When CdSiP2 (I-42d) is measured, the hole mass is 0.7 m_e (chalcopyrite). At the mTASK level, cadmium silicon phosphide chalcopyrite shows a hole mass (harmonic mean over directions) of 0.351 m_e.
At the LDA level, MnFeAu4Ga2 [P4/mmm] (remark: without LO-TO splitting) shows a top optical phonon of 203 cm-1.
At the rev-vdW-DF2 level, Ge2SnCl7F [Cm] (remark: doubtful) shows a mean electron mass of 0.80 m_e.
At the PET-OMat-S (machine-learned potential) level, NiBa2P2 [I4/mmm] shows an elastic constant C11 of 60.06 GPa, an elastic constant C12 of 31.49 GPa, an elastic constant C13 of 5.99 GPa, an elastic constant C33 of 77.34 GPa and an elastic constant C44 of -3.30 GPa.
At the BEEF-vdW level, LiBa2O6I [Fm-3m] shows a volume of 14.2 Å³/atom.
According to r²SCAN, MnK3Cl5 [I4/mcm] (FM) has a volume of 28.2 Å³/atom.
Measurements on FeVO4 (P-1) find a density of 3.68 g/cm³. At the r²SCAN level, FeVO4 [C2/m] (remark: not the ground state) shows a density of 4.064 g/cm³, a mean distance to the nearest neighbour of 1.793 Å, a lattice constant a of 12.09 Å, a lattice constant b of 3.656 Å, a lattice constant c of 6.603 Å and a β of the conventional cell of 107.0 °.
At the r²SCAN level, In2Au4BiSb [Amm2] (-0.8% uniaxial strain along [010]) shows a longest distance from In to its first shell of neighbours of 3.218 Å and a mean transverse strain of 0.309 %.
According to r²SCAN, ordered Hf0.5Zr0.5O2 [I41/a] has an energy of formation of -3.83 eV/atom.
According to SevenNet-l3i5 (machine-learned potential), Ti4C2TeSe [P-6m2] has a shear modulus (Hill average) of 50.66 GPa, a Young's modulus (Hill average) of 135.5 GPa, an elastic constant C11 of 207.2 GPa, an elastic constant C12 of 95.41 GPa, an elastic constant C13 of 105.8 GPa and an elastic constant C33 of 221.2 GPa.
At the r²SCAN+D3(BJ) level, ordered HfS1.5Te0.5 [P3m1] (constrained to the Pt2S3Te lattice) shows an elastic constant C33 of 185.8 GPa, an elastic constant C44 of 63.80 GPa and a Poisson's ratio (Hill average) of 0.298.
At the rev-vdW-DF2 level, Ga3B5N5As3 [P3m1] shows an energy of formation of 0.16 eV/atom.
According to r²SCAN, CoRuZrGe [F-43m] has an energy of formation of -0.48 eV/atom.
According to r²SCAN+rVV10, Ge3SbO4F3 [R3] (constrained to the Ge3PO4F3 lattice) has a calculated band gap of 2.77 eV.
At the PBEsol level, SnPb3SeTe2S [Pmm2] (Pmm2-ordered, unlike-pair fraction 46%) shows a volume of 29.8 Å³/atom.
At the PBEsol level, IrAsF6 [R-3] shows an elastic constant C13 of 31.11 GPa, an elastic constant C33 of 69.59 GPa, an elastic constant C44 of 43.52 GPa, a Poisson's ratio (Hill average) of 0.208, a longitudinal speed of sound in a polycrystal of 3.185 km/s and a transverse speed of sound in a polycrystal of 1.933 km/s.
At the SevenNet-0 (machine-learned potential) level, NiFeCaSi2 [F222] shows a transverse speed of sound in a polycrystal of 3.051 km/s and an elastic Debye temperature of 409.6 K.
As measured, Ir (Fm-3m) has a volume of 14.15 Å³/atom (diffraction). At the LDA level, face-centered cubic iridium shows a volume of 13.9 Å³/atom.
According to LAK, TaW7 [Immm] has a density of states within about 0.2 eV of the Fermi level of 0.307 states/eV per atom.
According to rSCAN, InCo2Mn [Fm-3m] has a density of states within about 0.2 eV of the Fermi level of 0.998 states/eV per atom, a mean Fermi velocity of 2.924 10⁵ m/s, a spin polarisation near the Fermi level of -56.88 % and a largest spin moment on one atom of 3.453 μB.
According to PBEsol, Nb2MoWPt2Al10 [Fmm2] (at 5 GPa) has a volume of 14.7 Å³/atom.
According to r²SCAN, FeCuLuBaO5 [P4mm] (uniaxial strain ∥ [110]: +1.5%, transverse dimensions constant) (remark: not the ground state) has a mean distance to the nearest neighbour of 2.070 Å, a shortest distance from Cu to its first shell of neighbours of 1.945 Å and a longest distance from Cu to its first shell of neighbours of 1.945 Å.
According to AM05, Pb6Ru4Y [I-42m] (constrained to the YRu4Sn6 lattice) has a density of states within about 0.4 eV of the Fermi level of 0.623 states/eV per atom.
At the LDA level, In4Pt3IrSr2 [P-4m2] (constrained to the Sr2IrPt3Al4 lattice) (remark: doubtful) shows a density of states within about 0.2 eV of the Fermi level of 0.389 states/eV per atom.